- Zn6CdTe7 [No. 160]: HSE06 hybrid DFT calculated direct gap E_g,dir 1.925 eV
- LiScNiPb [F-43m]: HSE06 hybrid DFT calculated direct gap E_g,dir 1.102 eV, reciprocal of the direction-averaged inverse hole effective mass 0.266 m0
- TiMg2O4 [No. 164]: GW (G₀W₀@HSE06) calculated direct gap E_g,dir 7.253 eV
- NaLiCuPS4 [I-4], +0.8% biaxial strain in the (001) plane: DFT-LDA calculated direct gap E_g,dir 2.003 eV
- ordered MgBeS0.5Se1.5 [No. 156]: HSE06 hybrid DFT calculated direct gap E_g,dir 3.966 eV
- BeMgSe2 [No. 122]: HSE06 hybrid DFT calculated direct gap E_g,dir 3.683 eV
- post-perovskite PtCaO3: LMBJ calculated direct gap E_g,dir 2.418 eV
- CuAlSe2 [P42/m], +0.75% biaxial strain in the (001) plane: HSE06 hybrid DFT calculated direct gap E_g,dir 4.083 eV, energy difference ΔE with respect to the unstrained lattice 0.120 meV per atom, average in-plane normal stress (+ tensile, − compressive) 0.088 GPa; vs measured: unstrained CuAlSe2 (I-42d): band gap 2.7 eV
- Sc4Ga3N7 [Immm], on the lattice of Sc4In3N7: HISS calculated direct gap E_g,dir 2.878 eV
- Hf2PtS6 [P-3m1]: r2SCAN+D3(BJ) calculated direct gap E_g,dir 1.668 eV
- Sr2RbO6At [No. 148]: HSE06 hybrid DFT calculated direct gap E_g,dir 3.462 eV, reciprocal of the direction-averaged inverse hole effective mass 2.869 m0
- vacancy-ordered double perovskite ZrCs2Br6, lattice parameters set to Rb2ZrBr6 values: HSE06 hybrid DFT calculated direct gap E_g,dir 3.817 eV; vs measured: ZrCs2Br6 (Fm-3m): optical gap 3.76 eV (nanostructure, UV-visible absorption onset)
- Mg6TeS5 [No. 8]: B1WC calculated direct gap E_g,dir 3.426 eV
- SiGe3O8 [P-4], -2.4% biaxial strain in the (001) plane: HSE06 hybrid DFT calculated direct gap E_g,dir 6.198 eV, energy difference ΔE with respect to the unstrained lattice 2.296 meV per atom, average in-plane normal stress (+ tensile, − compressive) -0.948 GPa
- Zn3Mg3S2Te4 [No. 156]: HISS calculated direct gap E_g,dir 1.841 eV, reciprocal of the direction-averaged inverse hole effective mass 0.366 m0
- Cd2MgSeTe2 [Imm2]: DFT (PBEsol) calculated direct gap E_g,dir 0.948 eV